Simulation summary

Mg1 O3 Si1 (C2/m, #12) was studied in PBEsol, where its wavenumber of the lowest-lying optical phonon at the Brillouin zone centre (negative if imaginary) equals 164.4 cm⁻¹. CsCl-type RuAl (+1.5% equibiaxial strain in (001)) was studied in r2SCAN, where its mean density of states in a window of roughly ±0.2 eV centred on EF equals 0.756 states/eV per atom, its ⟨vF⟩ equals 5.773 10⁵ m/s, its ΔE vs. the undeformed cell equals 6.444 meV atom⁻¹ and its average in-plane stress (σxx + σyy)/2 (tensile > 0) equals 5.262 GPa. Within LDA, In1 N3 Sc1 Y1 (Imm2, #44) is found to have a Debye temperature from elastic constants of 591.3 K. Co1 Ir1 (R3̄m, #166) was studied in PBEsol (remark: not the ground state), where its ⟨vF⟩ equals 3.985 10⁵ m/s, its spin polarization P close to the Fermi level equals -5.90 % and its maximum spin magnetic moment on a single atom equals 1.290 μ_B. TiO2(B) (C2/m) (+1.5% biaxial strain in the (001) plane) was studied in Buckingham (force field), where its V/N equals 12.2 Å³/atom. In experiments on unstrained TiO2 (P42/mnm), the volume is 10.41 Å³/atom (diffraction). Within PBE, ordered Sc₀.₅In₀.₅N (P4/nmm, #129) is found to have an electron effective mass m* of 0.33 mₑ. A two-dimensional (2D) nanosheet of S2 W1 was studied in r2SCAN, where its wavenumber of the lowest-lying optical phonon at the Brillouin zone centre (negative if imaginary) equals 293.8 cm⁻¹. Within PBEsol, CdTiBi2 (R3m) is found to have a volumetric mass density of 8.585 g/cm^3, a mean nearest-neighbour (NN) spacing of 2.843 Å, a lattice parameter a of 4.361 Å, a cell length c of 20.37 Å and an average distance from the Bi site to the atoms in its nearest-neighbour shell of 3.154 Å. ordered InGa₀.₅Al₀.₅S₃ (R3, #146) was studied in SevenNet-l3i5+D3(BJ) (machine-learned potential) (remark: without LO-TO splitting), where its highest Γ-point phonon frequency equals 354 cm⁻¹. Within PBE0@PBE, Hf1 Pt1 S4 (P2/m, #10) is found to have a calculated Eg (direct) of 2.437 eV. Within LDA, Cu3 Se2 Te1 (P3m1, #156) (+2% equibiaxial strain in (0001)) is found to have a mean density of states in a window of roughly ±0.4 eV centred on EF of 0.348 states/eV per atom. Within PBEsol, ordered Zr₀.₂₅Hf₀.₇₅C (R3̄m, #166) is found to have a calculated bandgap of 0.00 eV. Cd2 Co1 Cs3 F9 (Amm2, #38) was studied in PBE+U, where its net magnetic moment μ equals 0.20 Bohr magnetons per atom. Within HSE06@PBE, GaAl2P3 (P3m1) is found to have a calculated Eg (direct) of 2.842 eV. Cu2 S2 Tl1 (I4/mmm, #139) was studied in SevenNet-0 (machine-learned potential), where its formation energy equals -0.26 eV atom⁻¹. Within PBEsol, Hf4ZnSn (C2/m) is found to have a minimum distance from Sn to its nearest neighbors of 2.988 Å and a maximum first-shell bond length around tin of 3.644 Å.